| Compound | Symmetry | observed | Functional | Cell volume per atom [Å^3/atom] |
|---|---|---|---|---|
| Ti3Zn2Ga | Cmmm | - | DFT-PBEsol | 14.9 |
| BaBi2O6 | P-31m, No. 162 | - | r2SCAN+rVV10 | 17.2 |
| CsCu5Se3 | Pmma | volume = 20.49 Å³/atom (300 K, diffraction) | DFT-r2SCAN | 20.6 |
| SmAgIn2 | I4/mmm, No. 139 | - | DFT-r2SCAN | 23.6 |
| K2SrAu4 | R-3m, No. 166 | - | r2SCAN+rVV10 | 26.2 |
| rubidium metaphosphate | Pnma, No. 62 | RbPO3 (P21/c): volume = 16.50 Å³/atom (diffraction) | r2SCAN+rVV10 | 17.1 |
| weberite-type La3NbO7 | Pnma, No. 62 | volume = 14.94 Å³/atom (diffraction) | DFT-HSE06 | 15.1 |
| NiMnF6 | R-3 | - | r2SCAN+U | 11.5 |
| MnSb2O6 | P-31m | volume = 12.16 Å³/atom (298 K, diffraction) | r2SCAN+U | 12.2 |
| silicon disulfide | P21/c, No. 14 | SiS2 (I-42d): volume = 21.34 Å³/atom (diffraction) | r2SCAN+rVV10 | 24.4 |
| In2V2O7 | C2/m, No. 12 | - | DFT-r2SCAN | 13.3 |
| Ge(OH)Cl | C2/m | - | r2SCAN+rVV10 | 15.4 |